We ran HSE06 hybrid DFT on GaAsO4 (C2221) and found that its theoretical direct band gap is 5.40 eV.
As measured, Cu2ZnGeS4 (Pmn21) has a smallest direct gap of 2.38 eV (300 K, electrolyte electroreflectance). When Cu2ZnGeS4 (CZGS) (P-42m, tetragonal) is calculated with HSE06 hybrid DFT, the theoretical direct band gap is 1.38 eV.
We ran HSE06 hybrid DFT on GeH (germanium monohydride) (I213, cubic) and found that its theoretical direct band gap is 3.77 eV.
When ScCrVO7 (R3, rhombohedral) is calculated with r2SCAN+U, the theoretical direct band gap is 2.63 eV.
Experiment gives PdSeS (alloy, Pbca) a band gap of 0.65 eV. We ran HSE06 hybrid DFT on PdSeS (Cc) and found that its theoretical direct band gap is 1.94 eV.
We ran HSE06 hybrid DFT on Rb2GeTeO6 (R3, rhombohedral) and found that its theoretical direct band gap is 4.76 eV.
We ran HSE06 hybrid DFT on Tl2WO4 (P-3m1) and found that its theoretical direct band gap is 4.41 eV.
We ran r2SCANh on AgHTeO3 (P21, monoclinic) and found that its theoretical direct band gap is 3.54 eV, its density is 5.43 g/cc and its energy above the lowest-energy combination of other phases is 76 meV per atom.
We ran HSE06 hybrid DFT on Cs2LiFe(CN)6 (Fm-3m, cubic) and found that its theoretical direct band gap is 2.64 eV.
When Ba2OS (Pnma, orthorhombic) is calculated with r2SCAN meta-GGA, the theoretical direct band gap is 2.86 eV.
We ran HSE06 hybrid DFT on LiClO4 (lithium perchlorate) (P-43m, cubic) and found that its theoretical direct band gap is 8.50 eV.
We ran r2SCAN meta-GGA on (N3S4)(HSO4) (P1, triclinic) and found that its theoretical direct band gap is 2.19 eV.